Computed values

PET-OMAD-S (machine-learned potential) gives Ti3WSi4 (space group Pmm2) (+0.5% biaxial strain parallel to (010)) an average volume per atom of 14.6 A^3/atom.
GFN1-xTB (tight binding) predicts that Si5C3Ge2 (space group I-4m2) (-1.6% biaxial strain parallel to (001)) has an average volume per atom of 14.9 A^3/atom.
DFT-PBE gives Nb4Ta4As3P5 (space group Pm) (+1.6% [100] uniaxial strain) an average volume per atom of 16.7 A^3/atom.
DFT-r2SCAN gives Pt2Pd3Ge2V3 (space group P3m1) an average volume per atom of 17.4 A^3/atom.
PET-OMat-S (machine-learned potential) gives barium iron niobate (Ba2FeNbO6) (space group P4/mmm) (P4/mmm atomic arrangement with 67% mixed pairs) an average volume per atom of 14.0 A^3/atom.
PET-OMat-S (machine-learned potential) predicts that TiSi3O8 (space group P3) (at 1.5 GPa) has an average volume per atom of 17.0 A^3/atom.
PET-OMat-S (machine-learned potential) gives IrTaO4 (space group Pmmm) an average volume per atom of 11.5 A^3/atom.
DFT-PBEsol predicts that Ti2AlKO6 (space group Pmm2) has an average volume per atom of 13.3 A^3/atom.
MACE-MPA-0 (machine-learned potential) gives YSc3AlInN6 (space group Pmm2) an average volume per atom of 11.8 A^3/atom.
SevenNet-l3i5 (machine-learned potential) gives MgO (space group Fm-3m) an average volume per atom of 9.6 A^3/atom. Measurements on MgO (Fm-3m) find a volume of 9.35 Å³/atom (300 K, diffraction).
DFT-PBE gives AlIn2As3 (space group P3m1) (-1.2% [11-20] uniaxial strain) an average volume per atom of 27.5 A^3/atom.
SevenNet-0 (machine-learned potential) predicts that CoPtFe2 (space group Cmmm) has an average volume per atom of 12.5 A^3/atom.
MACE-MPA-0 (machine-learned potential) gives TiVNbCo9 (space group P4mm) an average volume per atom of 11.6 A^3/atom.
MACE-MPA-0 (machine-learned potential) gives CuO (space group P42/mmc) (-0.75% biaxial strain in the (001) plane) an average volume per atom of 11.1 A^3/atom. In the lab, unstrained CuO (C2/c) shows a volume of 9.85 Å³/atom (diffraction).
DFT-PBEsol predicts that BaFe2P2I2 (space group Immm) (spins ferromagnetic) has an average volume per atom of 25.8 A^3/atom.
SevenNet-l3i5 (machine-learned potential) predicts that Ni3Co2RuSi3 (space group Amm2) (remark: doubtful: it relaxed to a cell whose proportions differ from the given one's by over 8%) has an average volume per atom of 11.6 A^3/atom.